Simulation summary

When the cubic AgPdYMg (110) surface [F-43m] (12.0 Å slab) is calculated with r2SCAN+D3(BJ), the work function is 3.36 eV.
We ran PBEsol+DMFT on a 2D slab of trigonal Mn2GeI6 [P-31m] (1-layer-thick film) (remark: not the ground state) and found that its calculated bandgap energy is 3.53 eV.
We ran B3PW91 on CsRbInBiI6 [F-43m] and found that its calculated bandgap energy is 1.28 eV.
We ran r²SCAN on ZrCr6Ge6 [P6/mmm] and found that its lattice parameter along the a axis is 5.016 angstrom, its c-axis length is 8.235 angstrom, its calculated density is 7.765 g cm⁻³, its avg. NN distance r_NN is 2.545 angstrom and its minimum interatomic distance is 2.508 angstrom.
When the orthorhombic Au2PdTi (100) surface [Pmmn] (7.0 Å slab) is calculated with HLE17, the electronic density of states near the Fermi level (within about 0.2 eV) is 1.065 states/eV per atom.
We ran HSE06 on the rhombohedral ordered Mg0.4Zn0.6S0.6Te0.4 (11-20) surface [R3m] (8.2 Å slab) and found that its valence band maximum below the vacuum level is 6.09 eV.
We ran GGA-PBEsol on a Ru substitutional on Ti (Ru_Ti) in tetragonal dititanium carbide [I41/amd] (1/16 substitution) and found that its substitution energy is 1.37 eV.
We ran r²SCAN on tetragonal In3Os [P42/mnm] and found that its lattice parameter along the a axis is 7.039 angstrom, its c-axis length is 7.361 angstrom, its calculated density is 9.736 g cm⁻³, its avg. NN distance r_NN is 2.675 angstrom and its average distance between Os and its 9 nearest neighbours is 2.782 angstrom.
We ran GGA-PBEsol on the (110) surface of Mn2Ta2O7 [C2/m] (10.5 Å film) (remark: not the ground state) and found that its valence band maximum below the vacuum level is 5.39 eV.
When an Ag substitutional on Ni (Ag_Ni) in cubic NiTi2 [Fd-3m] (1/8 substitution) is calculated with MACE-MPA-0 (machine-learned potential), the substitution energy is 1.39 eV.
When a Si substitutional on P (Si_P) (3-fold site) in monoclinic InCdCsP2 [C2/m] (1/12 substitution) is calculated with r²SCAN, the lattice parameter along the a axis is 13.99 angstrom, the cell parameter along the b axis is 4.352 angstrom, the c-axis length is 10.37 angstrom, the mean distance between the dopant and its 3 nearest neighbours is 2.664 angstrom and the relative change in volume per atom is 0.650 %.
We ran PET-OMat-S (machine-learned potential) on a neutral Pt vacancy in CoPtNi6 [P4/mmm] (32-atom cell, from the pure elements) and found that its E_f is 1.75 eV.
We ran GGA-PBEsol on a Mg substitutional on Ca (Mg_Ca) in beta-calcium tetraborate (1/4 substitution) and found that its substitution energy is 2.26 eV.
When a neutral Ag antisite on the Sc site (Ag_Sc) in tetragonal GaAgSc2 [P4/mmm] (32-atom supercell, elemental reference states) is calculated with PET-MAD-S 1.6 (machine-learned potential), the E_f is 0.43 eV.
When the orthorhombic NbTi2Si6 (001) surface [C222] (6.6 Å slab) is calculated with BEEF-vdW, the electronic density of states near the Fermi level (within about 0.2 eV) is 0.995 states/eV per atom.
When the monoclinic ordered Cd0.4Zn0.6S0.2Se0.8 (100) surface [C2] (18.2 Å slab) is calculated with GGA-PBEsol, the calculated bandgap energy is 0.85 eV.
We ran N12 on Ir substituting for Ga in SC16 GaAs [Pa-3] (1 in 16) and found that its calculated HOMO-LUMO gap is 0.000 eV.
When orthorhombic Pd2PtLa2 [Immm] is calculated with HSEsol, the electronic density of states near the Fermi level (within about 0.2 eV) is 0.454 states/eV per atom.
We ran r²SCAN on a 2D slab of AlGeTe3 and found that its valence band maximum below the vacuum level is 5.56 eV.
We ran GGA-PBEsol on tetragonal Mn2YbGe2 [I4/mmm] and found that its lattice parameter along the a axis is 3.875 angstrom, its c-axis length is 10.72 angstrom, its calculated density is 8.836 g cm⁻³, its avg. NN distance r_NN is 2.516 angstrom and its minimum interatomic distance is 2.389 angstrom. In experiments on it, a = 4.043, c = 10.941 Å (diffraction).
When PbSnSSe [Cm] is calculated with GGA-PBEsol, the bulk elastic modulus is 57 GPa.
When Ca2YAu3 [Cmmm] is calculated with r²SCAN, the electronic density of states near the Fermi level (within about 0.4 eV) is 0.574 states/eV per atom.
We ran HSE06 on the (11-20) surface plane of rhombohedral potassium hexafluoroiridate(V) [R-3m] (7.6 Å slab) and found that its electron affinity (EA) is 6.64 eV.
We ran GGA-PBEsol on a Co substitutional on Fe (Co_Fe) (next to 4 Al and 10 Fe) in tetragonal triiron aluminide [P4/mmm] (1/24 substitution) and found that its electronic density of states near the Fermi level (within about 0.4 eV) is 1.090 states/eV per atom, its spin polarization near the Fermi level is -12.29 %, its total spin magnetic moment of the cell is 45.37 Bohr magnetons and its max. atomic spin moment m_s is 2.384 Bohr magnetons.
We ran r2SCAN+D3(BJ)-ATM on the rhombohedral ZnAu4LaMg2 (11-20) surface [R-3m] (6.8 Å slab) and found that its work function is 3.89 eV.
When the monoclinic Ge2SnTe4 (110) surface [C2/m] (3.9 Å slab) is calculated with HSE06, the calculated bandgap energy is 0.00 eV.
When the tetragonal PdLa2O2 (101) surface [I4/mmm] (11.3 Å slab) is calculated with HSE06 (remark: doubtful: the gap is so narrow that the bands may be crossed or inverted), the calculated bandgap energy is 0.03 eV.
When tetragonal ordered Hf0.25Zr0.25Ti0.5CuSi2 [I4mm] is calculated with PET-OMAD-S (machine-learned potential), the atomic volume is 14.1 Å³ per atom.
We ran HSE06 on trigonal Cd2MgSTe2 [P3m1] and found that its lattice parameter along the a axis is 4.452 angstrom, its c-axis length is 10.95 angstrom, its calculated density is 4.740 g cm⁻³, its avg. NN distance r_NN is 2.674 angstrom and its minimum interatomic distance is 2.541 angstrom.
When a S substitutional on Se (S_Se) (3-fold site) in trigonal BiSb5Se2Te7 [P3m1] (1/6 substitution) is calculated with HISS, the calculated widest band gap in the vicinity of the Fermi level is 0.595 eV and the calculated HOMO-LUMO gap is 0.595 eV.
We ran r²SCAN on a neutral Al-on-Ni antisite in NbMoNi2Al4 [P-4m2] (32-atom cell, from the pure elements) and found that its E_f is -0.86 eV.
When a sheet of TiS2I2 is calculated with HSE12, the valence band maximum below the vacuum level is 6.63 eV.